Calculated properties

Q: What does r²SCAN give for Sr3Mg2Cu2P4 (P-3m1) (remark: without LO-TO splitting)?
A: The highest zone-center phonon is 346 cm-1.

Task: estimate the r²SCAN+rVV10 result for Ge2Sb2Se5 (P-3m1) (remark: without LO-TO splitting).
Answer: highest zone-center phonon 227 cm-1

Task: estimate the r²SCAN result for strontium pyrotantalate (Sr2Ta2O7) (Cmcm) (remark: has imaginary modes; without LO-TO splitting).
Answer: highest zone-center phonon 878 cm-1

Q: What does r²SCAN+rVV10 give for Rb3BAs2 (C2/c) (remark: without LO-TO splitting)?
A: The highest zone-center phonon is 997 cm-1.

Task: estimate the r²SCAN result for CaRu2P2 (I4/mmm) (remark: without LO-TO splitting).
Answer: highest zone-center phonon 380 cm-1

Q: What does r²SCAN+U give for Na4Ni(P2O7)F2 (Imma) (remark: has imaginary modes; without LO-TO splitting)?
A: The highest zone-center phonon is 1189 cm-1.

Q: What does r²SCAN+rVV10 give for Bi2InS4F (C2/m) (remark: has imaginary modes; without LO-TO splitting)?
A: The highest zone-center phonon is 329 cm-1.

Q: What does r²SCAN+U give for Fe2ScSnO6 (P1) (remark: without LO-TO splitting)?
A: The highest zone-center phonon is 666 cm-1.

Task: estimate the r²SCAN result for alpha-cadmium(II) chromate (remark: without LO-TO splitting).
Answer: highest zone-center phonon 983 cm-1

Task: estimate the r²SCAN result for TlCuHfSe3 (Cmcm) (remark: without LO-TO splitting).
Answer: highest zone-center phonon 213 cm-1

Q: What does r²SCAN give for Ba4OF6 (P63mc) (remark: without LO-TO splitting)?
A: The highest zone-center phonon is 418 cm-1.

Q: What does r²SCAN+U give for triclinic cobalt(II) metavanadate (remark: without LO-TO splitting)?
A: The highest zone-center phonon is 991 cm-1.

Task: estimate the r²SCAN+U result for MoO(PO4) (Pnma) (remark: without LO-TO splitting).
Answer: highest zone-center phonon 1168 cm-1

Q: What does r²SCAN+U give for CaMn2O6 (C2/m) (remark: without LO-TO splitting)?
A: The highest zone-center phonon is 682 cm-1.

Task: estimate the r²SCAN result for Ca3Al2P4 (Pnnm) (remark: without LO-TO splitting).
Answer: highest zone-center phonon 447 cm-1

Task: estimate the r²SCAN result for yttrium orthoscandate (YScO3) (R-3) (remark: without LO-TO splitting).
Answer: highest zone-center phonon 620 cm-1

Task: estimate the r²SCAN result for GdLu3S6 (P21/m) (remark: without LO-TO splitting).
Answer: highest zone-center phonon 354 cm-1

Task: estimate the r²SCAN result for BaTiO3 (P-3m1) (remark: has imaginary modes; without LO-TO splitting).
Answer: highest zone-center phonon 764 cm-1
In experiments on BaTiO3 (tetragonal perovskite, P4mm), the highest zone-centre phonon is 520 cm⁻¹ (powder, 300 K, Raman spectroscopy).

Task: estimate the r²SCAN result for SrCuSbS3 (P21/m) (remark: has imaginary modes; without LO-TO splitting).
Answer: highest zone-center phonon 279 cm-1

Task: estimate the r²SCAN result for AgPtF6 (C2/c) (remark: has imaginary modes; without LO-TO splitting).
Answer: highest zone-center phonon 590 cm-1

Task: estimate the r²SCAN+U result for Zn2NiV3O8 (C2) (remark: without LO-TO splitting).
Answer: highest zone-center phonon 690 cm-1

Task: estimate the r²SCAN result for Sr3Ta2O8 (C2/c) (remark: without LO-TO splitting).
Answer: highest zone-center phonon 764 cm-1

Q: What does r²SCAN give for Cu2CdSnSe2S2 (C2) (remark: without LO-TO splitting)?
A: The highest zone-center phonon is 325 cm-1.

Q: What does r²SCAN+rVV10 give for C8H8CoN4O2S2 (P21/c) (remark: without LO-TO splitting)?
A: The highest zone-center phonon is 3219 cm-1.